Computed values

Task: estimate the r2SCAN result for DyNi₂Si (dysprosium nickel silicide) (R3̄m, No. 166).
Answer: shear modulus 48 GPa and Young's modulus 128 GPa

Task: estimate the PBEsol result for Zr₆Re₆AlSi₅ (zirconium rhenium aluminum silicide) (P6̄2m, No. 189).
Answer: shear modulus 128 GPa and Young's modulus 322 GPa

Task: estimate the r2SCAN result for the Nb-Ru-Ir compound Nb₂Ru₂Ir (I4/mmm, No. 139).
Answer: shear modulus 83 GPa and Young's modulus 225 GPa

Task: estimate the r2SCAN result for ordered Ge₀.₂₅Si₀.₇₅O₂ (C2, No. 5).
Answer: shear modulus 36 GPa and Young's modulus 63 GPa

Q: What does r2SCAN give for InZr2SbTe2 (P-4m2)?
A: The shear modulus is 55 GPa and the Young's modulus is 137 GPa.

Task: estimate the r2SCAN result for the Pr-Ir-Ga compound PrIr₃Ga₂ (P6/mmm, No. 191).
Answer: shear modulus 93 GPa and Young's modulus 240 GPa

Q: What does r2SCAN give for strontium zincate (Pnma, No. 62)?
A: The shear modulus is 55 GPa and the Young's modulus is 139 GPa.

Q: What does r2SCAN give for Zr₃P (zirconium phosphide) (I4̄, No. 82)?
A: The shear modulus is 71 GPa and the Young's modulus is 179 GPa.

Task: estimate the r2SCAN result for Ti₆Sn₂O (titanium tin oxide) (P3̄m1, No. 164).
Answer: shear modulus 34 GPa and Young's modulus 95 GPa

Q: What does r2SCAN+rVV10 give for MgInIO₆ (P321, No. 150)?
A: The shear modulus is 72 GPa and the Young's modulus is 186 GPa.

Task: estimate the r2SCAN result for PbYTaO₆ (lead yttrium tantalum oxide) (P2₁/c, No. 14).
Answer: shear modulus 60 GPa and Young's modulus 157 GPa

Q: What does r2SCAN give for HfTaC2 (Fd-3m)?
A: The shear modulus is 221 GPa and the Young's modulus is 530 GPa.
Measurements on HfTaC2 (alloy, Fm-3m) find a Young's modulus of 549 GPa (95.7% dense).

Task: estimate the r2SCAN result for the Pr-Ni-Ga compound PrNi₄Ga (Cmmm, No. 65).
Answer: shear modulus 64 GPa and Young's modulus 167 GPa

Task: estimate the r2SCAN result for Nb₇C₃ (niobium carbide) (P6₃, No. 173).
Answer: shear modulus 74 GPa and Young's modulus 200 GPa

Task: estimate the r2SCAN result for BeZnGe2As4 (I-4).
Answer: shear modulus 51 GPa and Young's modulus 123 GPa

Q: What does r2SCAN give for Ca₂BeN₂ (calcium beryllium nitride) (I4/mmm, No. 139)?
A: The shear modulus is 44 GPa and the Young's modulus is 113 GPa.